First-principles data

At the PBE+D3(BJ) level, TiSn3S4Se4 (space group P3m1) (uniaxial strain ε = +1% along [0001]) shows a lattice constant a of 3.677 Å, a lattice constant c of 23.84 Å, a density of 5.045 g/cm³, a mean distance to the nearest neighbour of 2.599 Å, a shortest distance from Sn to its first shell of neighbours of 2.582 Å and a longest distance from Sn to its first shell of neighbours of 2.686 Å.
At the PBE level, ScRuP (space group P-62m) ((0001)-plane biaxial strain: +2%) shows a lattice constant a of 6.692 Å, a lattice constant c of 3.583 Å, a density of 6.346 g/cm³, a mean distance to the nearest neighbour of 2.551 Å, a shortest distance from P to its first shell of neighbours of 2.414 Å and a longest distance from P to its first shell of neighbours of 2.732 Å.
At the PBE level, Sr2HfTiO6 (space group Amm2) ((100)-plane biaxial strain: +3%) shows a lattice constant a of 7.860 Å, a lattice constant b of 5.949 Å, a lattice constant c of 6.020 Å, a density of 5.870 g/cm³, a mean distance to the nearest neighbour of 2.066 Å and a shortest distance from Sr to its first shell of neighbours of 2.581 Å.
At the r2SCAN level, ThRu2Ge2 (space group I4/mmm) shows a lattice constant a of 4.287 Å, a lattice constant c of 9.920 Å, a density of 10.56 g/cm³ and a mean distance to the nearest neighbour of 2.611 Å.
At the PBE level, TaWMo (space group Fmm2) ((001)-plane biaxial strain: -3%) shows a lattice constant a of 3.115 Å, a lattice constant b of 4.451 Å, a lattice constant c of 13.95 Å, a density of 15.83 g/cm³, a mean distance to the nearest neighbour of 2.716 Å and a shortest distance from W to its first shell of neighbours of 2.716 Å.
According to r2SCAN, gamma-Ca2SiO4 (space group Pnma) has a lattice constant a of 11.24 Å, a lattice constant b of 6.761 Å, a lattice constant c of 5.087 Å, a density of 2.958 g/cm³, a mean distance to the nearest neighbour of 1.831 Å and a shortest distance from Si to its first shell of neighbours of 1.628 Å. Measurements on Ca2SiO4 (Pnma) find a = 11.371, b = 6.782, c = 5.091 Å (diffraction, on the paper's own axes) and a density of 2.97 g/cm³ (γ (olivine structure), 293 K).
According to PBE, Sr2Mn3Au6 (space group C2/c) has a lattice constant a of 14.89 Å, a lattice constant b of 8.539 Å, a lattice constant c of 8.826 Å and a β of the conventional cell of 123.7 °.
According to PBE, In5AlP6 (space group Pm) ((001)-plane biaxial strain: -2%) has a lattice constant a of 7.055 Å, a lattice constant b of 4.075 Å, a lattice constant c of 10.30 Å, a density of 4.413 g/cm³, a mean distance to the nearest neighbour of 2.487 Å and a shortest distance from In to its first shell of neighbours of 2.521 Å.